Calculated properties

- InAlO<sub>3</sub> (R3c), (11-20) surface, 10.3 Å thick layer: PBEsol ionisation energy 6.7 eV
- HfZrN<sub>2</sub>Cl<sub>2</sub> (R3m), two-dimensional (2D) nanosheet, 2 ML: PBEsol (remark: doubtful) ionisation energy 6.6 eV
- Sn<sub>3</sub>S<sub>4</sub>Se<sub>2</sub>, two-dimensional (2D) nanosheet: PBEsol (remark: doubtful) ionisation energy 6.1 eV
- W3Te2S4, sheet: PBEsol ionisation energy 5.1 eV
- SnGe<sub>2</sub>SSe<sub>2</sub> (P3m1), (11-20) surface, 7.9 Å thick layer: PBEsol ionisation energy 4.8 eV
- ordered In<sub>0.5</sub>Ga<sub>0.5</sub>N (P3m1), (11-20) surface, 10.1 Å thick layer: PBE+D3(BJ) ionisation energy 5.3 eV
- LuAlO3 (R3c), (11-20) surface, 5.2 Å film: PBE ionisation energy 6.1 eV
- Ga<sub>2</sub>AlSb<sub>3</sub> (I-4m2), (100) surface, 8.8 Å thick layer: HSE06@PBE ionisation energy 4.9 eV
- Rb2PtC2 (P-3m1), (11-20) surface, 5.5 Å film: r2SCAN ionisation energy 1.0 eV
- InI (Cmcm), (010) surface, 12.5 Å thick layer: PBE+SOC ionisation energy 4.8 eV
- W3S3TeSe2 (Cm), sheet, 2 layers: r2SCAN+D3(BJ) (remark: doubtful) ionisation energy 5.9 eV
- CdSnAs<sub>2</sub> (R-3m), (11-20) surface, 4.0 Å thick layer: PBEsol ionisation energy 5.1 eV
- Na<sub>2</sub>MgCl<sub>4</sub> (Pbam), (100) surface, 17.2 Å thick layer: PBEsol+D3 ionisation energy 6.5 eV
- PbSiC<sub>2</sub> (R3m), (11-20) surface, 6.8 Å thick layer: PBE+D3 ionisation energy 3.6 eV
- LiInS<sub>2</sub>, slab cut parallel to the (11-20) plane, thickness ≈ 8 Å, indices referred to the ordered cell: PBE+D3(BJ) ionisation energy 6.4 eV
- β-Sn<sub>3</sub>N<sub>4</sub>, (0001) surface, 3.4 Å thick layer: r2SCAN ionisation energy 6.3 eV [lab value: Sn3N4 (Fd-3m): ionisation energy = 5.9 eV (film)]